Simulation summary

compound	symmetry	system	functional	calculated E_gap [eV]	observed
Al2Si2S3O3	P1	-	HSE06	3.52	-
YRuSb2	P4/nmm	(100) surface, 13.0 Å film	HSE12s	0.00	-
intermetallic NbRu3	-	film with its surfaces parallel to the (0001) planes, about 9 Å thick, with Cu for the outermost Ru	r2SCAN	0.00	-
intermetallic Fe2CoNi3	P-3m1	(11-20) facet, 6.2 Å film	HSE06	0.00	-
intermetallic Pd3Al	Pm-3m	-	r2SCAN	0.00	-
ilmenite-type ZnSnO3	R-3	(10-11) surface, 4.4 Å film	r2SCAN	2.05	bulk ZnSnO3 (R-3): band gap 3.7 eV (powder, optical absorption)
lanthanum gallium nitride (La2GaN3)	C2/c	(001) facet, 11.9 Å film	HSE06	2.57	-
La2WMoC3	Cm	(010) surface, 6.8 Å film	HISS	0.00	-
barium gold zinc silicide (BaAuZn2Si)	I4mm	-	r2SCAN+SOC	0.00	-
intermetallic Hf2ZrNi	P4/mmm	-	HSE12	0.00	-
CaAl2Se4	I422	(100) surface, 7.4 Å film	HSE06	3.86	-
InSnSb	R3m	(11-20) surface, 8.5 Å film	HSE06	0.00	-
Mn5Fe3Co4Sn2Si2	I-42m	-	PBEsol+DMFT	0.00	-
Zn3Cd2S4Se	P1	-	HSE06	2.53	-
Y3Fe2B2N3	I4/mmm	(100) surface, 6.8 Å film	HSE06	0.00	-
KZnSb	P63/mmc	(11-20) surface, 4.5 Å film	GAM	1.09	-
magnesium mercury zinc telluride (MgHg2Zn2Te5)	R3m	(11-20) facet, 6.7 Å film	HISS	2.33	-
Co6Ga4Sn3Ge	C2	-	HSE06	0.00	-
LiYbO2 (lithium ytterbium oxide)	-	film with its surfaces parallel to the (001) planes, about 7 Å thick	HSE06	0.00	-
KNO2 (potassium nitrite)	P2_1/c	(001) facet, 6.7 Å film	HSE06	4.72	-
magnesium hafnium arsenide (MgHfAs2)	R-3m	(11-20) facet, 5.7 Å film	PBEsol	0.00	-
intermetallic Sc4PtCu2Al	R-3m	(11-20) facet, 9.2 Å film	HSE06	0.00	-
yttrium iron fluoride (YFeF6)	Fm-3m	-	HISS	6.57	-
intermetallic Mg4IrPtAl2	P-6m2	(11-20) facet, 8.6 Å film	HSE06	0.00	-